Task: estimate the DFT (r2SCAN) result for strontium tin selenide (SrSnSe₂) [Cm, monoclinic].
Answer: theoretical smallest direct gap 0.664 eV

Q: What does HSE06+D3(BJ) give for As₄S₃Se₂ [C2/c, monoclinic] (uniaxial strain ε = -1.2% along [100])?
A: The theoretical smallest direct gap is 1.543 eV and the median optical excitation energy is 4.701 eV.

Q: What does DFT (LDA) give for moganite (SiO2) [C2/c] (+3% uniaxial strain along [100], other dimensions held)?
A: The theoretical smallest direct gap is 5.892 eV.
Experiment gives unstrained SiO2 (P42/mnm) an optical gap of 8.75 eV (single crystal, 290 K, optical absorption threshold).

Q: What does GW (G0W0@r2SCAN) give for lead beryllium zinc selenide (PbBe₂ZnSe₄) [Pm, monoclinic]?
A: The theoretical smallest direct gap is 2.008 eV.

Task: estimate the hybrid DFT (HSE06) result for ordered AuAl₀.₅Ga₀.₅S₀.₅Se₁.₅ [P1, triclinic].
Answer: theoretical smallest direct gap 2.570 eV

Q: What does hybrid DFT (HSE06) give for silver bismuth oxide (AgBi₃O₆) [P2/m, monoclinic] (at the lattice parameters of CuBi₃O₆)?
A: The theoretical smallest direct gap is 1.622 eV.

Task: estimate the HISS result for AsBrSr₂ [R3̄m, rhombohedral].
Answer: theoretical smallest direct gap 2.320 eV, orientationally averaged effective hole mass (harmonic average) 0.682 m₀, arithmetic mean of the Voigt and Reuss shear moduli 18.61 GPa, Hill Young's modulus E_H 46.23 GPa, c11 63.87 GPa and c12 18.52 GPa

Q: What does hybrid DFT (HSE06) give for Mg5BeNiS8 [Immm]?
A: The theoretical smallest direct gap is 1.399 eV.

Task: estimate the GW (G0W0@r2SCAN) result for rhombohedral InSe (under biaxial strain of -1.2% in the (101̄0) plane).
Answer: theoretical smallest direct gap 1.377 eV
As measured, unstrained InSe (rhombohedral, R3m) has a smallest direct gap of 1.35 eV.

Task: estimate the hybrid DFT (HSE06) result for Cd₂S₂TeZn [P3m1, trigonal] (+1.5% [11̄00] uniaxial strain, lateral dimensions fixed).
Answer: theoretical smallest direct gap 0.531 eV

Q: What does hybrid DFT (HSE06) give for Ac₂H₄Se [R3̄m, rhombohedral] (at the lattice parameters of Ac₂SH₄)?
A: The theoretical smallest direct gap is 3.560 eV, the arithmetic mean of the Voigt and Reuss shear moduli is 43.00 GPa, the Hill Young's modulus E_H is 108.7 GPa, the c11 is 153.1 GPa, the c12 is 48.45 GPa and the c13 is 38.10 GPa.

Task: estimate the DD-PBE0 result for CsInCdCl6 [P312] (on the lattice of CsGaCdCl6).
Answer: theoretical smallest direct gap 6.796 eV